When YTaO₄ (yttrium tantalate) [No. 141] is calculated with r2SCAN meta-GGA, the ΔE_f is -3.46 eV per atom. Experimentally, YTaO4 (M' monoclinic, P2/c) has a formation enthalpy of -2067 kJ/mol (powder, 298 K, oxide melt solution calorimetry with literature oxide enthalpies).

We ran DFT-LDA on NbIr₃ [No. 194] (remark: doubtful: it includes the strain energy of another functional's geometry) and found that its ΔE_f is -0.64 eV per atom.

We ran HSE06 hybrid DFT on RhPt₂Zn₄ [No. 139] (remark: doubtful: it includes the strain energy of another functional's geometry) and found that its ΔE_f is -0.59 eV per atom.

When NbMnRuIr [No. 216] is calculated with GGA-PBEsol, the ΔE_f is -0.21 eV per atom.

When Fe2RuZn3 [P4/mmm] is calculated with AM05 (remark: doubtful: it includes the strain energy of another functional's geometry), the ΔE_f is 0.09 eV per atom.

When Ta₂TiC₃ [No. 71] is calculated with rev-vdW-DF2, the ΔE_f is -0.83 eV per atom.

When Cu₄In₃AuSn₄ [No. 121] is calculated with SevenNet-0 (machine-learned potential), the ΔE_f is -0.02 eV per atom.

We ran LAK on MoTiSi₃C₅ [No. 156] and found that its ΔE_f is 0.01 eV per atom.

When Cd₄SeTe₃ [No. 121] is calculated with r2SCAN meta-GGA, the ΔE_f is -0.61 eV per atom.

When Zn4SeS2Te [Cm] is calculated with r2SCAN+D3(BJ)-ATM, the ΔE_f is -0.80 eV per atom.

We ran rev-vdW-DF2 on LaTi3 [P-6m2] (remark: doubtful: it includes the strain energy of another functional's geometry) and found that its ΔE_f is 0.30 eV per atom.

When NbRhPb [No. 216] is calculated with RPA@r2SCAN, the ΔE_f is -0.22 eV per atom.

We ran BEEF-vdW on Ti₂GaN [No. 166] and found that its ΔE_f is -1.11 eV per atom.

When Au₃NbSe₂STe [No. 8] is calculated with DFT-LDA, the ΔE_f is -0.15 eV per atom.

When MgInAlSe₄ [No. 82] is calculated with GGA-PBEsol, the ΔE_f is -0.83 eV per atom.

We ran HSE06 hybrid DFT on Au₄PdIn [No. 12] and found that its ΔE_f is -0.22 eV per atom.

When In3PO7 [R3m] is calculated with DFT-LDA, the ΔE_f is -1.98 eV per atom.

We ran r2SCAN meta-GGA on CdGa₂PbAs₄ [No. 121] and found that its ΔE_f is -0.24 eV per atom.

When Cu₂Ga₃ [No. 164] is calculated with r2SCAN+SOC, the ΔE_f is -0.04 eV per atom.

When ScZn₃ [No. 194] is calculated with HSE06 hybrid DFT (remark: doubtful: it includes the strain energy of another functional's geometry), the ΔE_f is -0.30 eV per atom.

When CsNa₂LaCl₆ [No. 146] is calculated with SCAN+rVV10, the ΔE_f is -2.42 eV per atom.

We ran GGA-PBEsol on Na₂TlPSe₄ [No. 121] and found that its ΔE_f is -0.56 eV per atom.

When In₁₀PN [No. 10] is calculated with PET-OMAD-S (machine-learned potential), the ΔE_f is 0.11 eV per atom.

We ran RPA@r2SCAN on LaNi₂Ga [No. 166] and found that its ΔE_f is -0.47 eV per atom.